compound	symmetry	case	functional	remark	result	experiment
LiTiRhPb	F-43m, #216	-	DD-r2SCANH	-	calculated energy gap 1.4 eV	-
33R-SiC	R3m	+3% biaxial strain in the (0001) plane, other dimensions held	MEAM (force field)	-	strain energy per atom 33.76 meV/atom; mean in-plane normal stress in the tension-positive convention 16.41 GPa	-
alpha-germanium monosulfide	-	uniaxial strain ∥ [001]: +0.8%	r2SCAN+rVV10	-	unit cell dimension a 10.57 Å; lattice constant b 3.596 Å; c 4.456 Å; volumetric mass density 4.104 g/cm3; average nearest-neighbor distance 2.421 Å; d_min(S–first shell) 2.421 Å	GeS (Pnma): a = 10.481, b = 3.646, c = 4.299 Å (diffraction, on the paper's own axes); unstrained GeS (Pnma): density 4.24 g/cm³ (single crystal, 298 K)
stannite CZGSe	I-42m, #121	[001], [100] shear strain component = +3.6%	DFT-PBEsol	without LO-TO splitting	ω_max(Γ) 261 cm^-1	-
Mg4Zn4S5Se3	P3m1	-	DFT (r2SCAN)	without LO-TO splitting	ω_max(Γ) 401 cm^-1	-
BeCu2SnTe4	I-42m, #121	-	DFT-PBEsol	-	formation energy from the elements -0.1 eV atom⁻¹	-
MgPb5SSe5	P2/m, #10	(001) in-plane biaxial strain of +4.5%, no out-of-plane cell relaxation	DFT-PBEsol	-	lowest optical-branch frequency at the BZ center (negative for an imaginary mode) -31.85 cm^-1	-
Ti4RhPd	P4/mmm	-1% biaxial strain in the (001) plane	DFT (LDA)	-	density of states within about 0.2 eV of the Fermi energy 0.710 states/eV per atom	-
PtPd6Cu	Fm-3m, #225	-	EAM (force field)	-	B0 185 GPa	-
InSbTe2	P4/mmm, #123	-	PBEsol+SOC	-	calculated energy gap 0.0 eV	-
Ru2Ni3Ag	P4/mmm, #123	-	PET-OMat-S (machine-learned potential)	-	B0 187 GPa	-
ScAlN2	P-4m2, #115	at 4.5 GPa	SCAN	-	calculated energy gap 2.5 eV	-